First-principles data

Q: What does Stillinger-Weber (force field) give for ZnSe (+1.2% [110] uniaxial strain)?
A: The V/N is 23 Å3/atom.
In experiments on unstrained ZnSe (F-43m), the volume is 22.55 Å³/atom (diffraction).

Q: What does PBE+D3(BJ) give for PtHfS$_4$ [P2/m]?
A: The m$_e$* is 0.43 m0.

Task: estimate the DFT-r2SCAN result for SnCu$_2$S$_3$ [Cm] (Cm ordered phase).
Answer: density of states within about 0.4 eV of the Fermi energy 0.323 states/eV per atom and E − E(Cc ordering) 71.38 meV per atom

Task: estimate the EAM (force field) result for MoW [Cmmm] ((010)-plane biaxial strain: +4.5%) (remark: without LO-TO splitting).
Answer: highest-frequency Γ mode without LO–TO splitting 240 cm⁻¹

Task: estimate the DFT-PBEsol result for CdMgSSe [R3m] (+2.4% [0001] uniaxial strain, lateral dimensions fixed).
Answer: strain energy per atom 3.543 meV per atom and uniaxial tensile stress (negative in compression) 2.030 GPa

Task: estimate the DFT-r2SCAN result for SrTiPt2Ga2 [Imm2] (at 2 GPa).
Answer: density of states within about 0.2 eV of the Fermi energy 0.673 states/eV per atom

Q: What does DFT-PBEsol give for SnSi$_4$C$_5$ [R3m] ((0001)-plane biaxial strain: +3%)?
A: The hole effective mass (harmonic mean over directions) is 0.627 m0, the strain energy per atom is 30.01 meV per atom and the mean in-plane normal stress in the tension-positive convention is 13.37 GPa.

Q: What does DFT-PBE give for AgNi [P$\bar{6}$m2]?
A: The lowest q = 0 optical phonon frequency ν$_{opt}$ (minus sign if imaginary) is 90.91 cm⁻¹.

Q: What does PET-OMat-S+D3(BJ) (machine-learned potential) give for rhombohedral Al4C3 [R-3m] (-1.5% biaxial strain in the (0001) plane)?
A: The V/N is 11 Å3/atom.
Experiment gives unstrained Al4C3 (R-3m) a volume of 11.42 Å³/atom (diffraction).

Task: estimate the DFT (LDA) result for Pb$_2$CGe [P$\bar{4}$m2] (+1.5% [001]/[100] shear strain).
Answer: density of states within about 0.2 eV of the Fermi energy 0.305 states/eV per atom, strain energy per atom 0.439 meV per atom and shear stress component 0.386 GPa

Q: What does PBE+U give for TiMnMoO7 [P-1]?
A: The net magnetization is 0.3 μB/atom.

Task: estimate the DFT (LDA) result for AlInCu$_2$O$_4$ [C2/m] (+1.6% [010] uniaxial strain).
Answer: strain energy per atom 1.472 meV per atom and uniaxial tensile stress (negative in compression) 2.779 GPa

Q: What does MACE-MPA-0+D3(BJ) (machine-learned potential) give for Bi$_2$Sb$_2$Se$_3$Te$_3$ [Cm] (P = 4.5 GPa)?
A: The V/N is 27 Å3/atom.

Task: estimate the MACE-MPA-0 (machine-learned potential) result for Zn$_2$Cd$_2$S$_3$Se [P3m1].
Answer: lowest q = 0 optical phonon frequency ν$_{opt}$ (minus sign if imaginary) 33.44 cm⁻¹

Q: What does PET-OMat-S (machine-learned potential) give for Zn$_2$Cd$_3$S$_5$ [R3m] (+2% [11$\bar{2}$0] uniaxial strain, lateral dimensions fixed)?
A: The strain energy per atom is 2.558 meV per atom and the uniaxial tensile stress (negative in compression) is 1.700 GPa.

Q: What does rev-vdW-DF2 give for MoNbTe$_4$ [P$\bar{6}$m2] ((0001)-plane biaxial strain: +3.6%)?
A: The lattice strain Δd/d$_0$ of the (0001) planes is -1.753 %.